Benchmark for ilmenite AgSbO3 (R-3)

Lattice constant a: calculated: r2SCAN meta-GGA 5.341 Å; DFT (PBE) 5.423 Å; DFT (PBEsol) 5.37 Å | lab: 5.323 Å (ilmenite, powder)
Lattice constant c: calculated: DFT (PBEsol) 16.39 Å; r2SCAN meta-GGA 16.76 Å; DFT (PBE) 16.98 Å | lab: 16.692 Å (powder, X-ray diffraction); 16.698 Å (ilmenite, powder)
Band gap: calculated: DFT (PBE) 0.19 eV; DFT (PBEsol) 0.00 eV; HISS 2.69 eV; HSE06 hybrid DFT 1.80 eV; r2SCAN+U 0.67 eV; DFT-LDA 0.00 eV; WC 0.00 eV; optB86b-vdW 0.00 eV; TASK 1.41 eV; mBJ 1.20 eV; LAK 0.65 eV; r2SCANh 1.62 eV; B3LYP 2.05 eV; r2SCAN meta-GGA 0.67 eV | lab: 2.5 eV (optical gap, at room temperature, by spectroscopic ellipsometry, on a pressed pellet)